Computed values

Task: estimate the DFT-PBE result for CdZnSe2 (Pmn21).
Answer: calculated band gap 0.70 eV
Experimentally, CdZnSe2 (alloy, F-43m) has a band gap of 2.1 eV (experimental value quoted from Adachi's 2009 compilation).

Task: estimate the PBE+D3(BJ) result for alpha-quartz GeO₂(0001) (P3₂21) (7.6-Å-thick slab).
Answer: surface energy σ 1.10 J m⁻²

Q: What does DFT-PBEsol give for LiNaS₂ (C2/m)?
A: The minimum atomic pair distance r_min is 2.123 Å.

Q: What does DFT-r2SCAN give for C₂Ge₃Si₃Sn₂ (R3m) (remark: doubtful)?
A: The density of states within about 0.2 eV of the Fermi energy is 0.101 states/eV per atom.

Task: estimate the DFT-r2SCAN result for BaCa₃Cl₄F₄ (I4mm).
Answer: static relative permittivity 13.0

Q: What does DFT (LDA) give for Al₂CoCu (Cmmm)?
A: The a is 4.916 Å, the unit-cell parameter b is 8.389 Å, the unit-cell parameter c is 7.943 Å, the volumetric mass density is 5.366 g/cm^3, the average nearest-neighbor distance is 2.415 Å and the minimum atomic pair distance r_min is 2.403 Å.

Task: estimate the PET-OMAD-S (machine-learned potential) result for MgO₂Zn(100) (Pmn2₁) (8.3-Å-thick slab).
Answer: surface energy σ 1.25 J m⁻²

Q: What does DFT-PBE give for GeRu₂Si(001) (P2₁) (4.8-Å-thick slab)?
A: The average nearest-neighbor distance is 2.448 Å, the slab thickness between the outermost nuclei is 3.732 Å and the minimum atomic pair distance r_min is 2.389 Å.

Q: What does GLLB-SC give for GaInN₂ (Pmc2₁)?
A: The calculated lowest direct bandgap is 1.151 eV.
Experimentally, In0.5Ga0.5N (alloy, wurtzite, P63mc) has a band gap of 1.75 eV (film, 295 K, optical absorption).

Q: What does DFT-r2SCAN give for Mo₇N₈Ti (P3m1)?
A: The a is 5.742 Å and the unit-cell parameter c is 5.598 Å.

Q: What does DFT-PBEsol give for wurtzite AlAs(112̄0) (P6₃mc) (8.0-Å-thick slab)?
A: The average nearest-neighbor distance is 2.427 Å, the slab thickness between the outermost nuclei is 6.455 Å and the minimum atomic pair distance r_min is 2.407 Å.

Q: What does PW91 give for KHgSb (P63/mmc)?
A: The calculated gap between the highest occupied and lowest unoccupied levels is 0.000 eV.

Q: What does DFT-PBEsol give for NaPb(110) (P4/mmm) (11.9-Å-thick slab)?
A: The density of states within about 0.2 eV of the Fermi energy is 0.422 states/eV per atom.

Q: What does DFT-PBEsol give for the (010) surface of MoMn (Cmmm) (12.7 Å film)?
A: The workfunction is 4.68 eV.

Q: What does DFT-PBE give for Al₂GaIn₂Sb₅(100) (Imm2) (4.5-Å-thick slab)?
A: The EA is 3.78 eV.

Q: What does PBE+D3(BJ) give for a sheet of SnPtS2Se2 (C2/m) (2 layers)?
A: The ionization energy is 5.32 eV.

Q: What does rSCAN give for substitutional carbon on the nitrogen site (next to 1 Ga and 3 In) in Al₂Ga₃InN₆ (P3m1) (C doping level: 16.7%) (remark: doubtful)?
A: The total magnetization of the cell is 0.235 μB and the largest local magnetic moment (spin contribution) is 0.126 μB.

Q: What does DFT (LDA) give for GeNi₂(001) (Pnma) (7.3-Å-thick slab) (remark: doubtful: it includes the strain energy of another functional's geometry)?
A: The surface energy σ is 2.36 J m⁻².

Task: estimate the PBE0 result for AsGa.
Answer: calculated largest energy gap near the Fermi level 1.825 eV and calculated gap between the highest occupied and lowest unoccupied levels 1.825 eV
In experiments on it, the band gap is 1.43 eV (zincblende).

Task: estimate the DFT-PBEsol result for GeHfSi₃Ti(100) (C2) (8.6-Å-thick slab).
Answer: workfunction 4.15 eV

Task: estimate the PBE+D3(BJ) result for substitutional iodine on the selenium site in beta-GaSe ((0001)-oriented, in-plane biaxial strain of +2.4%, 1 of 16 sites doped).
Answer: a 3.868 Å, doped-site bond distance d_avg, averaged over the 3 nearest neighbours 2.803 Å and relative change in volume per atom 0.140 %

Task: estimate the r2SCAN+rVV10 result for a sheet of BrCrS (Pmmn) (1L nanosheet).
Answer: magnetic moment per atom 1.00 Bohr magnetons per atom

Q: What does LAK give for a sheet of BiS₄SbSn (remark: doubtful)?
A: The ionization energy is 6.06 eV.

Task: estimate the DFT-PBEsol result for GeO₄Sn (Pmn2₁).
Answer: enthalpy of formation -1.74 eV atom⁻¹